Simulation summary

Formula, Space group, Case, measured, Functional, Result
Mg3Pt intermetallic, "P63cm, no. 185", (11-21) slab, -, r2SCAN meta-GGA, surface energy per unit area 1.0 J/m²
strontium magnesium gallium nitride (SrMg2Ga2N4), "Cm, no. 8", -, -, HSE06 hybrid DFT, average volume per atom 13 Å³/atom
Rb3Y(BO3)2, "P-3m1, no. 164", -, -, "an optimally tuned hybrid (PBE-based, with a spin-orbit correction)", calculated energy difference ΔE_g between the smallest direct and fundamental band gaps using the optimally tuned (OT) hybrid 0.00 eV
Ag2CdGeTe2Se2, C2, (310) surface, -, r2SCAN+rVV10, surface energy per unit area 0.4 J/m²
HgGeSe, "P21/m, no. 11", -, -, r2SCAN+rVV10, lowest formation energy of an A_B + B_A antisite defect pair 0.84 eV
scandium osmium phosphide (ScOsP), "R3, no. 146", elements: metals, -, r2SCAN meta-GGA, lowest formation energy of an A_B + B_A antisite defect pair 3.32 eV
Ag4HgGe2S7, "Cc, no. 9", -, -, r2SCAN+rVV10, ΔH_f -0.3 eV/atom
manganese iron germanide (Mn2FeGe3), "P3, no. 143", -, -, r2SCAN meta-GGA, shear modulus 53 GPa; Young's modulus (Y) 133 GPa
Ti6C2N, "P42/mnm, no. 136", -, -, r2SCAN meta-GGA, shear modulus 123 GPa; Young's modulus (Y) 307 GPa
Ag4Zn3Al2, P-1, interstitial H, -, r2SCAN meta-GGA, binding energy for single-H insertion -0.91 eV; excess volume of the cell with one added H atom over the pristine cell 4.8 Å3; change in total magnetization of the cell upon insertion of one H atom 0.00 Bohr magnetons
YbAu3, Pmmn, -, volume 18.70 Å³/atom (diffraction), r2SCAN+rVV10, average volume per atom 19 Å³/atom
Heusler Ni2TaAl, -, -, -, r2SCAN meta-GGA, shear modulus 67 GPa; Young's modulus (Y) 181 GPa
scandium nitride (Sc6N5), "C2/m, no. 12", -, -, r2SCAN meta-GGA, average volume per atom 13 Å³/atom
ilmenite-type ZnGeO3, R-3, -, -, r2SCAN+rVV10, calculated VBM–CBM gap 3.2 eV
hafnium tin oxide (HfSn3O8), "P2, no. 3", -, -, r2SCAN meta-GGA, compression modulus 198 GPa
Cu8Mg16PdIn7Se32, "P1, no. 1", -, -, r2SCAN+rVV10, net magnetic moment μ 0.0 μB/atom